Simulation summary

Calculations on Hf₂Ni₃Si₄ (P3̄m1) with M06-SX yield a calculated band gap of 0.0 eV.

Calculations on Pb₄MgS₂Se₃ (R3̄m) with HSE yield a calculated band gap of 0.8 eV.

Experiment gives Li3N (P6/mmm) a band gap of 2.2 eV (300 K). Calculations on Li₃N (Cmcm) with GGA-PBEsol yield a calculated band gap of 1.2 eV.

With SCAN+rVV10, we obtain for InGa₂Te₄ (Pm) a calculated band gap of 0.0 eV.

With r²SCAN, we obtain for Cd5ZnS3Se3 (P3m1) (-0.75% biaxial strain in the (10-10) plane) a calculated band gap of 1.2 eV.

Experiment gives LaAlO3 (R-3c) a band gap of 5.6 eV (single crystal, optical measurement). Calculations on rhombohedral LaAlO₃ (R3̄c) with HSE yield a calculated band gap of 5.5 eV.

Calculations on MnVSe₃ (P2₁/m) (+1.5% (001) biaxial strain) with LDA yield a calculated band gap of 0.0 eV.

Calculations on ScCrW₄ (Cm) (under an applied pressure of 3 GPa) with HSE yield a calculated band gap of 0.0 eV.

Calculations on Ag6Ge2O7 (P21) (+2% uniaxial strain along [001]) with r²SCAN yield a calculated band gap of 0.2 eV.

With rev-vdW-DF2, we obtain for AgZn₅ (Cmmm) (-2.25% strain applied along the [010] axis) a calculated band gap of 0.0 eV.

With M06-HF, we obtain for Ag₂SnWO₆ (R3) a calculated band gap of 9.9 eV.

With HSE, we obtain for NbCo₃NiAg (Cm) (Cm ordered phase, 33% dissimilar pairs) a calculated band gap of 0.0 eV.

With HSE06+D3, we obtain for C₅H₈Te₃ (C2/c) (under an applied pressure of 2 GPa) a calculated band gap of 1.3 eV.

With r²SCAN, we obtain for TiRh2Al5 (Cm) (-0.8% uniaxial strain along [001]) a calculated band gap of 0.0 eV.

With HSE03, we obtain for Mn3Fe3Pt2Ni2 (P4mm) (at 6 GPa) a calculated band gap of 0.0 eV.

Calculations on Rb2CdPbTe4 (P42/mcm) with sX-LDA yield a calculated band gap of 0.0 eV.